{"formula": "CdMgO₃Zn", "sg": "P3m1", "case": "+4.5% [0001] uniaxial strain", "xc": "PBE+D3", "mean atomic volume [Å3/atom]": 13.8}
{"formula": "Cr₂N₃Zr", "sg": "Immm", "xc": "PBE", "mean atomic volume [Å3/atom]": 10.1}
{"formula": "2H-GaP", "xc": "PBE", "mean atomic volume [Å3/atom]": 20.9, "expt.": "GaP (F-43m): volume = 20.24 Å³/atom (diffraction)"}
{"formula": "CoRu", "sg": "P4/mmm", "xc": "PBE", "mean atomic volume [Å3/atom]": 12.2}
{"formula": "LiOsO3", "sg": "R-3c", "case": "-0.75% biaxial strain in the (0001) plane", "xc": "PBEsol", "mean atomic volume [Å3/atom]": 9.7}
{"formula": "HfN₂Nb", "sg": "P6̄m2", "xc": "LDA", "mean atomic volume [Å3/atom]": 10.8}
{"formula": "sylvanite AgAuTe₄", "xc": "PBEsol", "mean atomic volume [Å3/atom]": 26.9, "expt.": "volume = 27.76 Å³/atom (diffraction)"}
{"formula": "CaO₄Zn₃", "sg": "Cm", "xc": "PBE", "mean atomic volume [Å3/atom]": 13.7}
{"formula": "Bi₈Te₉", "sg": "R3̄m", "case": "+2.25% (0001) biaxial strain", "xc": "GFN1-xTB (tight binding)", "mean atomic volume [Å3/atom]": 31.1, "expt.": "unstrained Bi8Te9 (R-3m): volume = 34.02 Å³/atom (diffraction)"}
{"formula": "Ir₂Ni", "sg": "Immm", "xc": "r2SCAN", "mean atomic volume [Å3/atom]": 13.1}
{"formula": "CO₄Si", "sg": "P321", "xc": "LDA", "mean atomic volume [Å3/atom]": 11.0}
{"formula": "HfPtSe₄", "sg": "P2/m", "xc": "PBE+D3(BJ)", "mean atomic volume [Å3/atom]": 22.4}
{"formula": "hcp Li", "xc": "MS2", "mean atomic volume [Å3/atom]": 20.0, "expt.": "volume = 21.34 Å³/atom (78 K, diffraction)"}
{"formula": "Au₂CoNiSn₄", "sg": "P2/m", "case": "+1% (100) biaxial strain", "xc": "r2SCAN", "mean atomic volume [Å3/atom]": 19.7}
{"formula": "CdMgS₃Zn", "sg": "P3m1", "xc": "PBE+D3", "mean atomic volume [Å3/atom]": 22.4}
{"formula": "O₆RuSr₂Zr", "sg": "C2/m", "case": "+1.5% [100] uniaxial strain", "xc": "PBEsol", "mean atomic volume [Å3/atom]": 12.9}
{"formula": "GeMgO₄Zn", "sg": "Imma", "case": "+2% [100] uniaxial strain", "xc": "PBEsol", "mean atomic volume [Å3/atom]": 10.7}
{"formula": "AlSb", "xc": "PET-MAD-S 1.6 (machine-learned potential)", "mean atomic volume [Å3/atom]": 29.6, "expt.": "volume = 28.86 Å³/atom (diffraction)"}
{"formula": "AuF₄In", "sg": "Cmmm", "xc": "PBE+D3(BJ)", "mean atomic volume [Å3/atom]": 17.4}
{"formula": "wurtzite SZn", "sg": "P6₃mc", "case": "+2% (101̄0) biaxial strain", "xc": "revPBE+D3", "mean atomic volume [Å3/atom]": 20.1, "expt.": "unstrained SZn (P63mc): volume = 19.81 Å³/atom (diffraction)"}
{"formula": "AlGa₂InO₆", "sg": "Cm", "case": "+1.2% [100] uniaxial strain", "xc": "PBEsol", "mean atomic volume [Å3/atom]": 10.8}
{"formula": "ordered GaP₀.₅As₀.₅", "sg": "P3m1", "case": "pressurized to 4.5 GPa", "xc": "PBEsol", "mean atomic volume [Å3/atom]": 20.2}
{"formula": "cubic Laves phase CaIr₂", "xc": "MACE-MPA-0 (machine-learned potential)", "mean atomic volume [Å3/atom]": 18.2}
{"formula": "Au₅Ba", "sg": "P6/mmm", "xc": "r2SCAN", "mean atomic volume [Å3/atom]": 22.4, "expt.": "volume = 21.23 Å³/atom (diffraction)"}
{"formula": "AlBC₂In₂", "sg": "P6̄m2", "case": "pressurized to 2 GPa", "xc": "PET-OMat-S (machine-learned potential)", "mean atomic volume [Å3/atom]": 14.5}
{"formula": "BiLi₂NbO₆", "sg": "Fm3̄m", "xc": "r2SCAN", "mean atomic volume [Å3/atom]": 12.9}
{"formula": "SnWO5", "sg": "Pm", "case": "+0.5% biaxial strain in the (001) plane", "xc": "PBEsol", "mean atomic volume [Å3/atom]": 13.8}
{"formula": "Co₂OS", "sg": "P6̄m2", "case": "pressurized to 2.5 GPa", "xc": "PBEsol", "mean atomic volume [Å3/atom]": 9.9}
{"formula": "TaWMo2S8", "sg": "Pmm2", "case": "-1.6% uniaxial strain along [001]", "xc": "PBE+D3(BJ)", "mean atomic volume [Å3/atom]": 17.4}
{"formula": "ordered Sn₀.₃₇₅Si₀.₁₂₅Ge₀.₅", "sg": "Cm", "case": "+0.5% (001) biaxial strain", "xc": "MACE-MPA-0 (machine-learned potential)", "mean atomic volume [Å3/atom]": 27.5}
{"formula": "Al₂AsInP₂", "sg": "P3m1", "xc": "PW91", "mean atomic volume [Å3/atom]": 23.8}
{"formula": "RuSb₄", "sg": "P1̄", "xc": "PET-OMAD-S (machine-learned potential)", "mean atomic volume [Å3/atom]": 25.1}